hybrid DFT (HSE06) predicts that In<sub>4</sub>As<sub>3</sub>P (P-43m, #215) (+2.4% (001) biaxial strain) (remark: doubtful: the step to a band edge, which was taken from another method's bands, may not hold here) has a theoretical energy gap of 0.0 eV. hybrid DFT (HSE06) predicts that CsMnI<sub>3</sub> (P6<sub>3</sub>/mmc, #194) (+2% (0001) biaxial strain) (remark: doubtful: the k-points may have missed a band edge, or a crossing of bands) has a theoretical energy gap of 4.0 eV. LAK gives PbSi7C8 (P3m1) a theoretical energy gap of 0.8 eV. RPBE predicts that trirutile CoTa<sub>2</sub>O<sub>6</sub> has a theoretical energy gap of 0.4 eV. Experiment gives it a band gap of 3.22 eV (trirutile, powder, UV-Vis diffuse reflectance). DFT-PBE predicts that TaReS2Te2 (Imm2) (+1.5% biaxial strain in the (010) plane) has a theoretical energy gap of 0.0 eV. DFT-PBEsol predicts that cotunnite (PbCl<sub>2</sub>) (Pnma, #62) has a theoretical energy gap of 3.8 eV. When it is measured, the band gap is 4.86 eV (orthorhombic, 5 K, from n=1 and n=2 excitons, assumed hydrogenic, exciton series). rSCAN gives orthorhombic PtSi (Pnma, #62) a theoretical energy gap of 0.0 eV. Measurements on it find a band gap of 0 eV (B31, a metal, no gap). hybrid DFT (HSE06) gives PbHgSTe (Pmm2, #25) a theoretical energy gap of 0.0 eV. HSEsol predicts that TaVO<sub>5</sub> (P2<sub>1</sub>/m, #11) (-3% uniaxial strain parallel to [100]) has a theoretical energy gap of 2.8 eV. DFT-PBE gives Ag<sub>3</sub>InGa<sub>2</sub>C<sub>3</sub> (P-62m, #189) a theoretical energy gap of 0.0 eV. GLLB-SC gives LiNbO3-type ZnGeO<sub>3</sub> (-2% (10-10) biaxial strain) a theoretical energy gap of 3.2 eV. PBE0 gives GeHfO<sub>4</sub> (P2<sub>1</sub>, #4) a theoretical energy gap of 6.6 eV. hybrid DFT (HSE06) predicts that ScCu<sub>2</sub>InO<sub>4</sub> (P-3m1, #164) has a theoretical energy gap of 2.1 eV. PBE0@PBE gives Sr<sub>3</sub>Hf<sub>2</sub>PbO<sub>9</sub> (P-3m1, #164) a theoretical energy gap of 5.6 eV. GW (G0W0@PBE) gives In<sub>2</sub>AlAs<sub>2</sub>Sb (Imm2, #44) (-1% uniaxial strain parallel to [001]) a theoretical energy gap of 0.8 eV. HSE06@PBE gives SiO<sub>2</sub> (I4<sub>1</sub>/amd, #141) a theoretical energy gap of 7.8 eV. As measured, SiO2 (amorphous, fused silica) has a band gap of 8.9 eV. HSE06@PBE gives Zn<sub>4</sub>GeS<sub>6</sub> (Cc, #9) (same cell size and shape as Zn<sub>4</sub>SiS<sub>6</sub>) a theoretical energy gap of 2.3 eV. HSE06@PBE gives GeSi5 (P2/m) a theoretical energy gap of 1.1 eV. hybrid DFT (HSE06) predicts that SnPt<sub>2</sub>S<sub>6</sub> (P-3m1, #164) (+2% (0001) biaxial strain) has a theoretical energy gap of 0.7 eV. RPBE predicts that Hf2Zr3C5 (R-3m) (-0.5% biaxial strain in the (10-10) plane) has a theoretical energy gap of 0.0 eV. GW (G0W0@PBE) predicts that InAlO3 (P63/mmc) (+1.5% biaxial strain in the (0001) plane) has a theoretical energy gap of 3.9 eV. PBE0 predicts that rock-salt SnTe has a theoretical energy gap of 0.9 eV. Measurements on it find a band gap of 0.18 eV (NaCl type, at L). HSE06@PBE gives Ba<sub>3</sub>SrTa<sub>2</sub>O<sub>9</sub> (P-3m1, #164) (-1% (11-20) biaxial strain) a theoretical energy gap of 5.2 eV. HSE06@PBE predicts that rock-salt CsI has a theoretical energy gap of 4.8 eV. When CsI (Pm-3m) is measured, the band gap is 6.1 eV (300 K, Tl-activated scintillator). RPBE gives AuBi<sub>2</sub>Sb<sub>2</sub> (Aea2, #41) (same cell size and shape as AuSn<sub>2</sub>Sb<sub>2</sub>) a theoretical energy gap of 0.0 eV. HSE06@PBE predicts that BaPbSn<sub>2</sub>O<sub>6</sub> (Amm2, #38) (under biaxial strain of +1.6% in the (001) plane, other dimensions fixed) has a theoretical energy gap of 1.9 eV. DFT (r2SCAN) gives Sn6SiC5 (Cm) (at 2 GPa) a theoretical energy gap of 0.0 eV. DFT (r2SCAN) gives a 2D sheet of Ga<sub>4</sub>TeSe<sub>2</sub>S a theoretical energy gap of 1.9 eV. DFT (r2SCAN) gives MgPbZrHfO<sub>6</sub> (I-4, #82) a theoretical energy gap of 3.6 eV. DFT (LDA) gives In<sub>4</sub>Ga<sub>4</sub>As<sub>3</sub>Sb<sub>5</sub> (Pmm2, #25) a theoretical energy gap of 0.0 eV. WC predicts that NbWO<sub>5</sub> (Amm2, #38) has a theoretical energy gap of 0.0 eV. DFT (LDA) gives a 2D sheet of CoCl<sub>2</sub> (+1.2% equibiaxial in-plane strain) a theoretical energy gap of 0.0 eV.